First-principles data

Crystal & Symmetry & Case & Method & Result & measured \\
\hline
orthorhombic Bi₂Li₃Sc & Ibam & - & r²SCAN+rVV10 & enthalpy of formation -0.64 eV atom⁻¹ & - \\
tetragonal Ta₅Zn₁₈ & P4/mmm & - & r2SCAN & average volume per atom 14.8 Å^3/atom & - \\
rhombohedral HfN₂Pa & R3̄m & - & r2SCAN & net magnetic moment μ 0.00 μB per atom & - \\
trigonal ordered Sr₀.₅Ca₀.₅In₂P₂ & P3̄m1 & - & HSEsol & net magnetic moment μ 0.00 μB per atom & - \\
monoclinic CuLiO₂ & C2/m & compare: structure & LDA against the same structure & total energy in the local density approximation minus that of the lower structure in the attempt's report 42 meV atom⁻¹ & - \\
tetragonal F₄KMn & I4̄ & - & PBE & enthalpy of formation -2.62 eV atom⁻¹ & - \\
triclinic Na₃(HSO₄)(SO₄)·H₂O & P1 & - & r2SCAN & average volume per atom 12.0 Å^3/atom & - \\
tetragonal B₂Mn₂W & P4₂/mnm & - & r2SCAN & density 10.56 g cm⁻³; energy relative to competing phases 42 meV atom⁻¹; cohesive energy 5.72 eV atom⁻¹; density of states at the Fermi energy 0.30 per eV per atom & - \\
orthorhombic Cr₂IrPt₅ & Cmmm & - & PBE & enthalpy of formation -0.22 eV atom⁻¹ & - \\
trigonal MgN₂SrZn & P3m1 & - & HSE06 & calculated bandgap 2.11 eV & - \\
SrAlSiH & P3m1 & - & HSE06 & calculated bandgap 1.14 eV & optical gap 0.63 eV (at an unstated temperature, by optical absorption) \\
rhombohedral BrOTl & R3̄m & - & r²SCAN+rVV10 & density 8.14 g cm⁻³; cohesive energy 2.93 eV atom⁻¹ & - \\
quartz (O₂Si) & P3₁21 & - & HSE06 & calculated min. direct gap 8.08 eV & O2Si (P42/mnm): optical gap 8.75 eV (single crystal, 290 K, optical absorption threshold) \\
rhombohedral Li₃Sn & R3̄m & - & PBE & net magnetic moment μ 0.00 μB per atom & - \\
triclinic Cl₄NaNbO & P1 & - & rev-vdW-DF2 & average volume per atom 23.8 Å^3/atom & - \\
CsRbAl2Ti2O8 & P-4 & temperature: 1200 & PET-MAD & mean linear thermal expansion coefficient from 300 to 1200 K by molecular dynamics with a universal interatomic potential 2.9 ppm/K; difference between the highest and lowest axial thermal expansion coefficients over 300–1200 K from molecular dynamics with a universal machine-learning potential 0.2 ppm/K & - \\